DFT results

At the LAK level, MoVB<sub>2</sub> (No. 109) shows a density of states within about 0.2 eV of the Fermi level of 0.401 states/eV per atom.

According to PBE+D3, Si<sub>2</sub>CGe (No. 115) has a density of states within about 0.2 eV of the Fermi level of 0.200 states/eV per atom.

Experiment gives Nd2Hf2O7 (Fd-3m) a band gap of 5.0 eV (single crystal, ultraviolet absorption). At the B3LYP+D3(BJ)-ATM level, neodymium hafnium oxide (Nd<sub>2</sub>Hf<sub>2</sub>O<sub>7</sub>) (No. 227) shows a computed band gap of 5.2 eV.

According to PBEsol, ordered PbS<sub>0.5</sub>Se<sub>0.5</sub> (No. 123) has a shear modulus (Hill average) of 31.52 GPa, a Young's modulus (Hill average) of 79.79 GPa, an energy relative to the C2/m structure of 6.75 meV/atom, a Poisson's ratio (Hill average) of 0.266, a longitudinal speed of sound in a polycrystal of 3.504 km/s and a transverse speed of sound in a polycrystal of 1.979 km/s.

At the PBE level, PdCoSi<sub>2</sub> (No. 123) shows an energy of formation of -0.3 eV/atom.

At the rev-vdW-DF2 level, AlB2P3 (Cmcm) (at 1 GPa) shows a longest distance from B to its first shell of neighbours of 1.910 Å and a change in volume of -3.608 %.

According to PBEsol, ScMnNi<sub>2</sub>P<sub>2</sub> (No. 31) (+1% equibiaxial strain in (001)) has a longest distance from Sc to its first shell of neighbours of 2.845 Å and a strain normal to the (001) plane of -0.661 %.

At the PBEsol level, ordered SrZr<sub>0.5</sub>Ti<sub>0.5</sub>O<sub>3</sub> (No. 123) shows an energy of formation of -3.3 eV/atom.

According to PET-OMat-S (machine-learned potential), Nb<sub>2</sub>CN (No. 156) (uniaxially strained by -1% along [1-100]) has a volume of 14 Å³/atom.

According to PBEsol, ordered Zn<sub>0.5</sub>Cd<sub>0.5</sub>Se<sub>0.5</sub>Te<sub>0.5</sub> (No. 25) (uniaxially strained by -2% along [010]) has a mean electron mass of 0.06 m_e.

At the PBEsol level, Sn<sub>6</sub>PbSi<sub>3</sub> (No. 8) (using the Sn<sub>6</sub>GeSi<sub>3</sub> cell parameters) shows a density of states within about 0.2 eV of the Fermi level of 0.033 states/eV per atom.

At the GFN1-xTB (tight binding) level, SnGe<sub>4</sub>Si (No. 156) (-2.25% biaxial strain parallel to (11-20), zero out-of-plane strain) shows an energy relative to the unstrained cell of 13.30 meV/atom and a mean in-plane stress, positive in tension of -3.980 GPa.

At the LDA level, GaScAl<sub>2</sub>O<sub>6</sub> (No. 51) (ordering with Pmma symmetry, 33% of pairs unlike) (remark: doubtful: it includes the strain energy of another functional's geometry) shows an energy relative to the Imm2 order of -4.034 meV/atom.

At the r²SCAN+rVV10 level, ordered InSe<sub>0.5</sub>S<sub>0.5</sub> (No. 160) (P = 4 GPa) shows a computed band gap of 1.1 eV.

In experiments on Pb2Bi2Se5 (P-3m1), a = 4.22, c = 16.42 Å (Pb2Bi2Se5 type). According to rev-vdW-DF2, Pb<sub>2</sub>Bi<sub>2</sub>Se<sub>5</sub> (No. 164) has a lattice constant a of 4.247 Å, a lattice constant c of 16.78 Å, a density of 7.777 g/cm³ and a mean distance to the nearest neighbour of 2.982 Å.

Experimentally, PdSe2 (Pbca) has a volume of 21.20 Å³/atom (diffraction). At the rVV10 level, 1T-PdSe2 (P-3m1) shows a volume of 21 Å³/atom.

According to r²SCAN, Ti<sub>2</sub>ZrN<sub>3</sub> (No. 10) has a density of 6.059 g/cm³, a mean distance to the nearest neighbour of 2.158 Å, a lattice constant a of 5.357 Å, a lattice constant b of 3.094 Å, a lattice constant c of 7.572 Å and a β of the conventional cell of 90.12 °.

At the PW91 level, BaHfO2S (P4/mmm) shows a computed smallest direct gap of 2.437 eV.

Experiment gives Mg0.5Zn0.5O (alloy, P63mc) a band gap of 4.5 eV (film). At the PBEsol level, ordered Mg<sub>0.5</sub>Zn<sub>0.5</sub>O (No. 31) (+0.5% equibiaxial strain in (001)) shows a computed smallest direct gap of 1.703 eV.

At the GW (G0W0@PBEsol) level, SnGeSi2O8 (Cmm2) shows a computed band gap of 4.7 eV.

At the r²SCAN level, W2IrCo5 (Amm2) shows a net moment of 0.4 μB/atom.

According to PBE+D3(BJ), SnSSe (No. 156) (-0.8% equibiaxial strain in (0001)) has a lattice constant a of 3.716 Å, a lattice constant c of 23.88 Å, a density of 5.343 g/cm³, a mean distance to the nearest neighbour of 2.637 Å, a shortest distance from Sn to its first shell of neighbours of 2.592 Å and a longest distance from Sn to its first shell of neighbours of 2.698 Å.

According to RPBE, Ti3VO8 (P-4m2) (at 5 GPa) has a volume of 11 Å³/atom.

According to MACE-MPA-0 (machine-learned potential), Sr<sub>2</sub>ZrRuO<sub>6</sub> (No. 87) (-2.4% biaxial strain parallel to (100), zero out-of-plane strain) has an energy relative to the unstrained cell of 18.55 meV/atom and a mean in-plane stress, positive in tension of -9.673 GPa.